{"compound": "InSn", "space_group": "P4/mmm", "method": "PBEsol", "lowest optical phonon at the zone centre (negative if imaginary) [cm⁻¹]": 34.10}
{"compound": "WNi3In2", "space_group": "P4/mmm", "system": "at the lattice parameters of WNi3Mg2", "method": "SevenNet-0 (machine-learned potential)", "remark": "doubtful: it relaxed to a cell whose proportions differ from the given one's by over 8%", "lowest optical phonon at the zone centre (negative if imaginary) [cm⁻¹]": 62.18}
{"compound": "HfAuZn2", "space_group": "F-43m", "method": "PBEsol", "lowest optical phonon at the zone centre (negative if imaginary) [cm⁻¹]": 115.9}
{"compound": "CrFeCoSn", "space_group": "F-43m", "method": "PBEsol", "lowest optical phonon at the zone centre (negative if imaginary) [cm⁻¹]": 209.2}
{"compound": "Mo3W5", "space_group": "I-4m2", "method": "PBEsol", "lowest optical phonon at the zone centre (negative if imaginary) [cm⁻¹]": 130.4, "resistivity from phonons at 300 K (in the basal plane) [μΩ cm]": 5.733, "resistivity from phonons at 300 K (along c) [μΩ cm]": 5.826, "electron-phonon coupling constant λ": 0.323, "electrons' mean free path at 300 K [nm]": 14.59}
{"compound": "Sr2H2BrI", "space_group": "P4mm", "method": "r²SCAN+D3(BJ)", "lowest optical phonon at the zone centre (negative if imaginary) [cm⁻¹]": 73.46, "mean electronic relative permittivity": 3.855, "long-wavelength refractive index (mean over directions)": 1.963, "birefringence (extraordinary less ordinary index)": 0.001}
{"compound": "C15 NbCo2", "method": "SG4", "lowest optical phonon at the zone centre (negative if imaginary) [cm⁻¹]": -73.49}
{"compound": "LiCdInSe3", "space_group": "Cm", "method": "PBEsol", "lowest optical phonon at the zone centre (negative if imaginary) [cm⁻¹]": 43.97}
{"compound": "Mg2Hg2Se3Te", "space_group": "R3m", "system": "+1% biaxial strain in the (11-20) plane", "method": "r²SCAN", "lowest optical phonon at the zone centre (negative if imaginary) [cm⁻¹]": 18.88}
{"compound": "TaTiNb4Si4", "space_group": "P4/m", "system": "biaxially strained by +1% in the (001) plane, cell otherwise fixed", "method": "HSE06", "lowest optical phonon at the zone centre (negative if imaginary) [cm⁻¹]": 92.87}
{"compound": "CaRu2GeAs", "space_group": "I4mm", "system": "-0.5% biaxial strain in the (100) plane", "method": "r²SCAN", "lowest optical phonon at the zone centre (negative if imaginary) [cm⁻¹]": 145.0}
{"compound": "HfTi3Si2C6", "space_group": "P3m1", "method": "PET-OMat-S (machine-learned potential)", "lowest optical phonon at the zone centre (negative if imaginary) [cm⁻¹]": 44.72}
{"compound": "V6Mo3MnCr2", "space_group": "Cmmm", "system": "under uniaxial strain of +1.2% in the [010] direction", "method": "PET-OMat-S (machine-learned potential)", "lowest optical phonon at the zone centre (negative if imaginary) [cm⁻¹]": 141.5}
{"compound": "ZnS", "space_group": "R3m", "system": "(0001) in-plane biaxial strain of +4.5%", "method": "HSE06", "lowest optical phonon at the zone centre (negative if imaginary) [cm⁻¹]": 58.92}
{"compound": "AlGaN2", "space_group": "R3m", "system": "-1.6% biaxial strain in the (0001) plane", "expt.": "Al0.5Ga0.5N (alloy, P63mc): electronic permittivity 4.4 (film, in the basal plane, infrared ellipsometry)", "method": "PBEsol", "lowest optical phonon at the zone centre (negative if imaginary) [cm⁻¹]": 111.1, "mean electronic relative permittivity": 5.149, "long-wavelength refractive index (mean over directions)": 2.269, "birefringence (extraordinary less ordinary index)": 0.018}
{"compound": "MgAuCuSn", "space_group": "F-43m", "system": "on the lattice of MgNiCuSn", "method": "HSE03", "lowest optical phonon at the zone centre (negative if imaginary) [cm⁻¹]": 115.3}
{"compound": "Fr2CuBr5", "space_group": "P4/mmm", "method": "r²SCAN", "lowest optical phonon at the zone centre (negative if imaginary) [cm⁻¹]": 34.83}
{"compound": "K2NaInF6", "space_group": "I4/m", "method": "SevenNet-l3i5 (machine-learned potential)", "lowest optical phonon at the zone centre (negative if imaginary) [cm⁻¹]": -36.33}
{"compound": "TaWGeSi3", "space_group": "P4mm", "method": "PBEsol", "lowest optical phonon at the zone centre (negative if imaginary) [cm⁻¹]": 136.5, "resistivity from phonons at 300 K (in the basal plane) [μΩ cm]": 11.23, "resistivity from phonons at 300 K (along c) [μΩ cm]": 39.81, "electron-phonon coupling constant λ": 0.186, "electrons' mean free path at 300 K [nm]": 14.95}
{"compound": "ε-FeSi", "system": "(001) in-plane biaxial strain of +3%", "method": "PET-MAD-S 1.6 (machine-learned potential)", "lowest optical phonon at the zone centre (negative if imaginary) [cm⁻¹]": 187.1}
{"compound": "BaSrS2O8", "space_group": "R-3", "method": "r²SCAN", "lowest optical phonon at the zone centre (negative if imaginary) [cm⁻¹]": 71.03}
{"compound": "Zr4Nb3", "space_group": "I4/mmm", "system": "at the lattice parameters of Ta4Nb3", "method": "r²SCAN", "lowest optical phonon at the zone centre (negative if imaginary) [cm⁻¹]": 55.47}
{"compound": "Rb2TiCl6", "space_group": "P-3m1", "method": "PBEsol", "lowest optical phonon at the zone centre (negative if imaginary) [cm⁻¹]": 48.02, "mean electronic relative permittivity": 3.543, "long-wavelength refractive index (mean over directions)": 1.882, "birefringence (extraordinary less ordinary index)": -0.012}
{"compound": "TaP", "space_group": "I41md", "system": "under uniaxial strain of -3.6% in the [001] direction", "method": "PET-MAD-S 1.6 (machine-learned potential)", "lowest optical phonon at the zone centre (negative if imaginary) [cm⁻¹]": 136.4}